DFT results

1. tetragonal Cu₂ZnMnTe₄ [#121]: r2SCAN density 5.79 g/cm³, energy above competing phases 62 meV/atom, cohesive energy 2.97 eV/atom, states at Fermi level 0.52 per eV per atom
2. Sc4MgAg3 [Pmmm], (112) surface: r2SCAN surface energy 1.22 J/m²
3. K2PbBe2F8 [R-3m]: r2SCAN+rVV10 shear modulus 25 GPa, Young's modulus 65 GPa
4. tetragonal PdCu₈ [#139]: r2SCAN bulk modulus 167 GPa
5. hexagonal InMo₃Se₃ [#176]: r2SCAN+rVV10 shear modulus 25 GPa, Young's modulus 63 GPa
6. orthorhombic CsSmMnSe₃ [#63]: r2SCAN highest vibration at Γ, without the longitudinal shift 252 cm⁻¹, share of the strongest infrared line in the strength of all 30 %, strength of the strongest infrared line 305 km/mol per formula unit, strength per volume of all the infrared lines 5.29 km/mol per Å³, frequency of the strongest infrared line 122 cm⁻¹
7. triclinic BaGa₂SiS₆ [#1]: DD-r2SCANH with spin-orbit coupling calculated band gap 4.44 eV [lab value: BaGa2SiS6 (alloy, R3): band gap = 3.75 eV]
8. orthorhombic Zr₃S [#63]: r2SCAN density 6.49 g/cm³, energy above competing phases 28 meV/atom, cohesive energy 5.92 eV/atom, states at Fermi level 0.50 per eV per atom
9. rhombohedral CdInPSe [#160]: strained cells' levels (r2SCAN, without spin-orbit coupling) holes' deformation potential 1.9 eV
10. ScPtBi [F-43m]: r2SCAN free path beyond which half of the heat is carried at 300 K by the Boltzmann equation in r2SCAN 87.5 nm, share of the heat-carrying phonons' scattering that is by four-phonon collisions at 300 K by the Boltzmann equation in r2SCAN 8.4 %
11. orthorhombic ThNiSi₂ [#63]: the Boltzmann equation for a metal (r2SCAN, scaled by Ziman's formula, with PBEsol's spin-orbit correction) phonon-limited resistivity at 77 K by Ziman's formula in r2SCAN, with any correction for spin-orbit coupling 3.30 μΩ cm
12. hexagonal GeS₂ [#186]: r2SCAN electron-phonon coupling λ with 0.1 electrons per atom in r2SCAN 0.51, logarithmic mean energy of the phonons that couple with 0.1 electrons per atom in r2SCAN 22.9 meV, superconducting temperature by anisotropic theory with 0.1 electrons per atom in r2SCAN 3.0 K, superconducting temperature with 0.1 electrons per atom in r2SCAN 3.1 K